DFT results

When PdPtGeSi in Pm (+1.5% biaxial strain in the (001) plane, other dimensions held) is calculated with rVV10, the electronic density of states near the Fermi level (within about 0.2 eV) is 0.258 states/eV per atom. When hexagonal Ta₃Al₃N₈ in P6̄ (pressure: 5 GPa) is calculated with CHGNet 0.3.0 (machine-learned potential), the average volume per atom is 13.7 A^3/atom. We ran PBE on TiSi2O6 in C2 and found that its heat of formation is -2.88 eV/atom. When hexagonal Pd₂Ge in P6₃/mmc is calculated with PBE, the electronic density of states near the Fermi level (within about 0.2 eV) is 0.597 states/eV per atom. When Nb2CrSe4 in C2/m (-1% uniaxial strain along [100]) is calculated with GFN1-xTB (tight binding), the average volume per atom is 17.0 A^3/atom. Measurements on unstrained Nb2CrSe4 (C2/m) find a volume of 19.17 Å³/atom (diffraction). We ran PBE on CuPt-ordered InGaSb2 in R3m and found that its bulk modulus B is 40 GPa. When tetragonal Li₆O₂ClBr in P4/mmm (under biaxial strain of +2% in the (001) plane, other dimensions fixed) is calculated with r2SCAN (remark: doubtful), the electron effective mass is 0.45 m_e. When trigonal Al₃ScO₆ in P3̄m1 (-1% (0001) biaxial strain) is calculated with PBEsol (remark: without LO-TO splitting), the highest Γ-point phonon frequency is 761 cm⁻¹. We ran PBE on monoclinic Ge₃Si₃N₈ in Pm (+2.4% (100) biaxial strain) and found that its electron effective mass is 0.34 m_e. When trigonal AlBNP in P3m1 (-1% (0001) biaxial strain) is calculated with PBEsol (remark: without LO-TO splitting), the highest Γ-point phonon frequency is 862 cm⁻¹. When rhombohedral boron subphosphide (B₆P) in R3̄m (+1% strain applied along the [0001] axis) is calculated with HSE06, the theoretical smallest valence-to-conduction band gap at the same k-point is 3.508 eV. When rhombohedral tungsten disulphide is calculated with GW (G₀W₀@PBE), the theoretical bandgap energy is 1.30 eV. In experiments on WS2 (R3m), the optical gap is 2.07 eV (3R). When tetragonal BST 50/50 (BaSrTi₂O₆) in P4/mmm (P4/mmm chemical order, 33% hetero-pairs) is calculated with PET-OMat-S (machine-learned potential), the average volume per atom is 12.7 A^3/atom. We ran SevenNet-l3i5 (machine-learned potential) on cubic TlNd₃ in Pm3̄m and found that its heat of formation is -0.22 eV/atom. When orthorhombic tridymite (SiO2) in C2221 (-0.75% uniaxial strain along [100]) is calculated with PBE, the maximum first-shell Si–neighbour separation r_max is 1.627 Å and the mean lateral strain ε_lat is -0.093 %. When orthorhombic SnSiO₄ in Pmn2₁ (Pm chemical order, 33% hetero-pairs) is calculated with HSE06, the theoretical bandgap energy is 3.89 eV. We ran PBE on orthorhombic NiPdPtFe in Pmmm (-1.2% (010) biaxial strain) and found that its a is 3.632 Å, its unit-cell parameter b is 3.901 Å, its c is 3.822 Å, its mass density is 12.76 g/cm³, its average distance from each atom to its closest neighbor is 2.636 Å and its minimum first-shell distance around Pd is 2.636 Å. We ran AM05 on monoclinic LiBSe₂ in Cm (pressure: 10 GPa) and found that its average volume per atom is 15.4 A^3/atom. When orthorhombic CrMoO₄ in Cmm2 is calculated with PBEsol, the electronic density of states near the Fermi level (within about 0.4 eV) is 0.316 states/eV per atom and the maximum atom-resolved spin moment is 2.396 μB. We ran PBEsol on rhombohedral AgNi in R3̄m and found that its average volume per atom is 13.6 A^3/atom. When cubic sodium hexafluoroarsenate(V) (NaAsF₆) in Fm3̄m is calculated with PBEsol (remark: doubtful), the min. optical phonon freq. at Γ (imag. as negative) is -33.09 cm⁻¹. When a nanosheet of zirconium(IV) sulfide (ZrS₂) (+0.75% equibiaxial in-plane strain) is calculated with GFN1-xTB (tight binding), the E_strained − E_unstrained is 0.934 meV atom⁻¹ and the mean in-plane stress (σ_xx + σ_yy)/2 (negative in compression) is 0.477 N/m. We ran PBE on trigonal AlNbHfC in P3̄m1 (+1.5% strain applied along the [0001] axis) and found that its average volume per atom is 15.8 A^3/atom. When tetragonal CoZr₄Sb in P4/mcc is calculated with PBE, the magnetic moment per atom is 0.00 μ_B/atom. When cubic barium dichloride (BaCl₂) in Fm3̄m (with the lattice vectors of SrCl₂) is calculated with r2SCAN, the bulk modulus B is 62 GPa. In the lab, unstrained BaCl2 (Pnma) shows a bulk modulus of 47.2 GPa. When monoclinic Sn₄Cu₃Au in P2/m (+3% strain applied along the [100] axis) is calculated with PBEsol, the average volume per atom is 19.6 A^3/atom. When Hg2FI in I4mm is calculated with SevenNet-0 (machine-learned potential) (remark: without LO-TO splitting), the highest Γ-point phonon frequency is 374 cm⁻¹. We ran revPBE on hexagonal Y₃AgS₃TeSe in P6̄ and found that its directional harmonic mean hole mass ⟨1/m_h*⟩⁻¹ is 0.850 m_e. When trigonal MgPb₂Se₂Te in P3̄m1 is calculated with PBEsol, the a is 4.235 Å, the c is 10.54 Å, the mass density is 7.347 g/cm³, the average distance from each atom to its closest neighbor is 2.960 Å, the minimum first-shell distance around Pb is 3.063 Å and the maximum first-shell Pb–neighbour separation r_max is 3.167 Å. When trigonal elemental selenium in P3₂21 is calculated with r2SCAN (remark: doubtful: it relaxed to a cell whose proportions differ from the given one's by over 8%), the shear modulus (VRH average) is 7.78 GPa, the VRH Young's modulus is 19.76 GPa, the c11 is 13.60 GPa, the c12 is 5.45 GPa and the c13 is 13.92 GPa. Measurements on it find a shear modulus of 6.46 GPa (gray), a Young's modulus of 23.4 GPa (hexagonal, isotropic average of single-crystal elastic constants, ultrasonics), a C11 of 18.7 GPa (hexagonal, single crystal, 300 K), a C12 of 7.3 GPa (trigonal, single crystal, 298 K) and a C13 of 26.2 GPa (hexagonal, single crystal, 300 K). We ran PBE+D3(BJ) on β-MgCl2 in P-3m1 and found that its mass density is 2.388 g/cm³, its average distance from each atom to its closest neighbor is 2.500 Å, its a is 3.616 Å, its c is 5.848 Å and its minimum distance from Mg to any other atom is 2.500 Å. In the lab, it shows a = 3.641, c = 5.927 Å (diffraction). In the lab, MgCl2 (hexagonal, R-3m) shows a density of 2320 kg/m³, or 2.32 g/cm³ (298 K). When monoclinic HfO2 in P21/c is calculated with r2SCAN, the electron effective mass is 1.35 m_e.